DFT results

trigonal potassium germanium fluoride (-1% [0001] uniaxial strain) was studied in DFT-PBEsol (remark: without LO-TO splitting), where its highest zone-center phonon equals 583 cm-1. As measured, unstrained K2GeF6 (P-3m1) has a highest zone-centre phonon of 630 cm⁻¹ (powder, Raman). Mg2Zn2TeSe3 (Fmm2, orthorhombic) was studied in PET-OMat-S (machine-learned potential) (remark: without LO-TO splitting), where its highest zone-center phonon equals 284 cm-1. Within optB88-vdW, PtNiAl2 (P4/mmm) (+1.12% shear strain between [010] and [001]) (remark: without LO-TO splitting) is found to have a highest zone-center phonon of 371 cm-1. LuScSi2O7 (C2, monoclinic) was studied in MACE-MPA-0 (machine-learned potential) (remark: without LO-TO splitting), where its highest zone-center phonon equals 1064 cm-1. Within MACE-MPA-0 (machine-learned potential), intermetallic Ni3AuIn2 (P-3m1, trigonal) (remark: without LO-TO splitting) is found to have a highest zone-center phonon of 179 cm-1. Within CHGNet 0.3.0 (machine-learned potential), SiO2 (Imma) (+1.6% biaxial strain in the (100) plane) (remark: without LO-TO splitting) is found to have a highest zone-center phonon of 1161 cm-1. Measurements on unstrained SiO2 (rutile (stishovite), P42/mnm) find a highest zone-centre phonon of 967 cm⁻¹ (Raman scattering). Within SevenNet-0 (machine-learned potential), intermetallic NbCo2Ru (P4/mmm, tetragonal) (remark: without LO-TO splitting) is found to have a highest zone-center phonon of 199 cm-1. Within PET-MAD-S 1.6 (machine-learned potential), SnZn2Te3 (I4/mmm) (remark: without LO-TO splitting) is found to have a highest zone-center phonon of 134 cm-1. rock salt indium monophosphide was studied in SevenNet-0 (machine-learned potential) (remark: without LO-TO splitting), where its highest zone-center phonon equals 98 cm-1. Experiment gives InP (zincblende, F-43m) a highest zone-centre phonon of 308.2 cm⁻¹ (4.2 K, quoted from earlier work). SnGeSeTe (R3m, rhombohedral) was studied in DFT-r2SCAN (remark: without LO-TO splitting), where its highest zone-center phonon equals 178 cm-1. Within PBE+D3(BJ), cadmium lead selenide (Cd2PbSe3) (I-4m2, tetragonal) (remark: without LO-TO splitting) is found to have a highest zone-center phonon of 178 cm-1. Within PET-MAD-S 1.6 (machine-learned potential), cadmium hafnium molybdenum oxide (CdHfMoO6) (P312, trigonal) (remark: without LO-TO splitting) is found to have a highest zone-center phonon of 754 cm-1. CrSe2 (chromium diselenide) (P6_3/mmc, hexagonal) (ε_biax = -1% in the (0001) plane) was studied in DFT (LDA) (remark: without LO-TO splitting), where its highest zone-center phonon equals 417 cm-1. zirconium molybdenum nitride (ZrMoN2) (P-6m2, hexagonal) (ε_biax = +0.5% in the (0001) plane) was studied in PET-OMAD-S (machine-learned potential) (remark: without LO-TO splitting), where its highest zone-center phonon equals 578 cm-1. Within SevenNet-0 (machine-learned potential), lanthanum aluminum lutetium oxide (La2AlLuO6) (Pm, monoclinic) (remark: without LO-TO splitting) is found to have a highest zone-center phonon of 697 cm-1. RuAl2 (I4/mmm) was studied in DFT-PBE (remark: without LO-TO splitting), where its highest zone-center phonon equals 434 cm-1. Within GFN1-xTB (tight binding), wurtzite InAs (P63mc) (+2.4% biaxial strain in the (11-20) plane, other dimensions held) (remark: without LO-TO splitting) is found to have a highest zone-center phonon of 214 cm-1. Experimentally, InAs (P63mc) has a highest zone-centre phonon of 217.2 cm⁻¹ (nanostructure, 78 K, Raman scattering). Within PET-OMat-S (machine-learned potential), intermetallic Co5Al2Cu (P3m1, trigonal) (remark: without LO-TO splitting) is found to have a highest zone-center phonon of 367 cm-1. intermetallic RuPt (R-3m, rhombohedral) was studied in PET-MAD-S 1.6 (machine-learned potential) (remark: without LO-TO splitting), where its highest zone-center phonon equals 225 cm-1. Within PET-MAD-S 1.6 (machine-learned potential), W2MoTiSi5 (Cm) (remark: without LO-TO splitting) is found to have a highest zone-center phonon of 415 cm-1. Within PET-OMat-S+D3(BJ) (machine-learned potential), magnesium beryllium zinc selenide (MgBe2Zn3Se6) (P31m, trigonal) (remark: without LO-TO splitting) is found to have a highest zone-center phonon of 500 cm-1. Ga5Al2SbAs6 (R3m) was studied in SevenNet-0 (machine-learned potential) (remark: without LO-TO splitting), where its highest zone-center phonon equals 330 cm-1. ordered Ta3Ge0.5Si0.5 (Pm-3, cubic) was studied in MACE-MPA-0 (machine-learned potential) (remark: without LO-TO splitting), where its highest zone-center phonon equals 233 cm-1. TiHfCN (P4/mmm, tetragonal) (-1.6% [001] uniaxial strain) was studied in DFT-r2SCAN (remark: without LO-TO splitting), where its highest zone-center phonon equals 636 cm-1.